- Tl2CaF4 (I4/mmm): r2SCAN meta-GGA basal-plane hole effective mass 2.3 m₀, effective mass of holes in the c direction 3.6 m₀
- Li5CrI8 (Cmmm): r2SCAN+U+rVV10 hole effective mass along the b axis 1.3 m₀, hole effective mass along [100] 1.4 m₀, effective mass of holes in the c direction 2.3 m₀
- Y2Au2Zn (P4/mbm): r2SCAN meta-GGA first-neighbor distance r(Au–Au) 2.87 Å, NN Y–Au separation 2.87 Å, NN Au–Zn separation 3.01 Å
- hexagonal strontium cobaltite: r2SCAN+U net magnetization 0.2 Bohr magnetons per atom [experiment: SrCoO3 (cubic perovskite, Pm-3m): saturation moment per atom 0.5 μB]
- Ba3Ag2Sn3 (Cmcm): r2SCAN meta-GGA g(EF) 0.67 per eV per atom
- Sc5TiAu6 (Immm): r2SCAN meta-GGA mean atomic volume 19 Å³ per atom
- CaCo2B2N (I4/mmm): r2SCAN meta-GGA imaginary part of the interband dielectric function at 0.5 eV 43, imaginary part of the interband dielectric function at 0.75 eV 22, imaginary part of the interband dielectric function at 1 eV 22, imaginary part of the interband dielectric function at 1.25 eV 21, imaginary part of the interband dielectric function at 1.5 eV 23, imaginary part of the interband dielectric function at 2 eV 19
- TlTaOCl4 (C2): r2SCAN+rVV10 effective hole mass along a direction tilted 4° from the c axis 0.37 m₀, hole effective mass along the b axis 1.5 m₀, hole mass 4° off the bc-plane normal 2.3 m₀